Compound; Symmetry; Case; Functional; Remark; Result; measured
In₇P₃As₄; R3, no. 146; Sn on the As site (site 2 of 2), substitution level 1/8; HSE06; -; "calculated largest energy gap near the Fermi level 0.400 eV; calculated highest occupied to lowest unoccupied eigenvalue gap 0.000 eV"; -
rhombohedral bismuth triselenide; R3̄m, no. 166; -; evGW@r2SCAN; -; "calculated largest energy gap near the Fermi level 0.723 eV; calculated highest occupied to lowest unoccupied eigenvalue gap 0.723 eV"; band gap 0.27 eV (tetradymite, 298 K)
Al₃GaIn₂As₆; P1, no. 1; Tl on the Al site (site 2 of 3), substitution level 1/12; HSE06; -; "calculated largest energy gap near the Fermi level 1.325 eV; calculated highest occupied to lowest unoccupied eigenvalue gap 1.325 eV"; -
Hg₂MgS₃; Cmc2₁, no. 36; Br on the S site (next to 3 Hg and 1 Mg), substitution level 1/18; HSE06; -; "calculated largest energy gap near the Fermi level 1.603 eV; calculated highest occupied to lowest unoccupied eigenvalue gap 0.000 eV"; -
chalcopyrite magnesium silicon diphosphide; -; Mo on the Si site, substitution level 1/16; r2SCAN; -; "calculated largest energy gap near the Fermi level 0.805 eV; calculated highest occupied to lowest unoccupied eigenvalue gap 0.805 eV"; undoped MgSiP2 (chalcopyrite, I-42d): band gap 2.34 eV (UV-vis-NIR transmittance)
Pb₈S₅Se₃; P1̄, no. 2; -; HISS; -; "calculated largest energy gap near the Fermi level 0.995 eV; calculated highest occupied to lowest unoccupied eigenvalue gap 0.995 eV"; -
Pb₂HgSr₄; R3̄m, no. 166; Lu on the Sr site (7-fold site), substitution level 1/16; PBE0; doubtful; "calculated largest energy gap near the Fermi level 0.775 eV; calculated highest occupied to lowest unoccupied eigenvalue gap 0.775 eV; M_tot per cell 1 Bohr magnetons"; -
HgSr₂P₂; Cmc2₁, no. 36; Na on the Sr site (5-fold site), with 25% sodium; HSE06; -; "calculated largest energy gap near the Fermi level 1.026 eV; calculated highest occupied to lowest unoccupied eigenvalue gap 0.000 eV"; -
AlCr₅; Cmmm, no. 65; -; HSE06; doubtful; "calculated largest energy gap near the Fermi level 0.213 eV; calculated highest occupied to lowest unoccupied eigenvalue gap 0.213 eV; highest spin magnetic moment among all atomic sites 3.198 Bohr magnetons"; -
InCaCsBr₆; P312, no. 149; Rb on the Cs site, substitution level 1/6; HSE06; -; "calculated largest energy gap near the Fermi level 4.090 eV; calculated highest occupied to lowest unoccupied eigenvalue gap 4.090 eV"; -
ZnCaPH; R3̄m, no. 166; neutral native Zn interstitial, supercell size: 32 atoms; vdW-DF-cx; -; "calculated largest energy gap near the Fermi level 0.319 eV; calculated highest occupied to lowest unoccupied eigenvalue gap 0.319 eV"; -
InSc₆N₇; R3̄, no. 148; neutral N vacancy (next to 1 In and 5 Sc), supercell size: 28 atoms; HSE06; -; "calculated largest energy gap near the Fermi level 0.990 eV; calculated highest occupied to lowest unoccupied eigenvalue gap 0.000 eV"; -
FeRbSe₂; C2/c, no. 15; -; r2SCAN; -; "calculated largest energy gap near the Fermi level 1.142 eV; calculated highest occupied to lowest unoccupied eigenvalue gap 1.142 eV"; -
copper(I) gallium oxide; Pna2₁, no. 33; Pb on the Ga site, substitution level 1/8; r2SCAN+rVV10; -; "calculated largest energy gap near the Fermi level 0.653 eV; calculated highest occupied to lowest unoccupied eigenvalue gap 0.046 eV"; undoped CuGaO2 (Pna21): band gap 1.47 eV (powder, diffuse reflectance absorption edge)
AgLaFr₂Br₆; Fm3̄m, no. 225; Se on the Br site, substitution level 1/18; r2SCAN; -; "calculated largest energy gap near the Fermi level 3.080 eV; calculated highest occupied to lowest unoccupied eigenvalue gap 0.000 eV"; -
Sr₂CN₂ClBr; Cm, no. 8; -; vdW-DF-C09; -; "calculated largest energy gap near the Fermi level 4.268 eV; calculated highest occupied to lowest unoccupied eigenvalue gap 4.268 eV"; -
2H delafossite copper(I) aluminate; -; S on the O site, substitution level 1/16; B1WC; -; "calculated largest energy gap near the Fermi level 3.327 eV; calculated highest occupied to lowest unoccupied eigenvalue gap 3.327 eV"; -
Bi₂Na₅Cs; P3m1, no. 156; neutral Na-on-Bi antisite (11-fold site), supercell size: 32 atoms; r2SCAN; -; "calculated largest energy gap near the Fermi level 0.262 eV; calculated highest occupied to lowest unoccupied eigenvalue gap 0.000 eV"; -
ScYCS; P6₃mc, no. 186; Si on the C site, substitution level 1/8; HSE06; -; "calculated largest energy gap near the Fermi level 0.235 eV; calculated highest occupied to lowest unoccupied eigenvalue gap 0.235 eV"; -
n = 2 Ruddlesden–Popper Ti₂Sr₃O₇; -; Ba on the Sr site (12-fold site), substitution level 1/6; r2SCAN; -; "calculated largest energy gap near the Fermi level 2.313 eV; calculated highest occupied to lowest unoccupied eigenvalue gap 2.313 eV"; undoped Ti2Sr3O7 (I4/mmm): band gap 3.14 eV (powder, UV-visible diffuse reflectance)
Na₂CsSbSe₄; I4̄2m, no. 121; As on the Se site, substitution level 1/16; HISS; -; "calculated largest energy gap near the Fermi level 1.741 eV; calculated highest occupied to lowest unoccupied eigenvalue gap 1.741 eV; M_tot per cell 1 Bohr magnetons; highest spin magnetic moment among all atomic sites 0.489 Bohr magnetons"; -
Ga₆TeSe₅; P3m1, no. 156; Hg on the Ga site (site 1 of 6), substitution level 1/18; r2SCAN+D3(BJ); -; "calculated largest energy gap near the Fermi level 0.841 eV; calculated highest occupied to lowest unoccupied eigenvalue gap 0.000 eV"; -
Zn₇S₂Te₅; R3m, no. 160; neutral Zn vacancy (site 6 of 7), supercell size: 42 atoms; BLYP+D3; -; "calculated largest energy gap near the Fermi level 0.519 eV; calculated highest occupied to lowest unoccupied eigenvalue gap 0.000 eV"; -
Cu2ZnSnS4; I-42m; Au substituting for Cu, 1 in 10; LDA+U; -; "calculated largest energy gap near the Fermi level 0.383 eV; calculated highest occupied to lowest unoccupied eigenvalue gap 0.383 eV"; -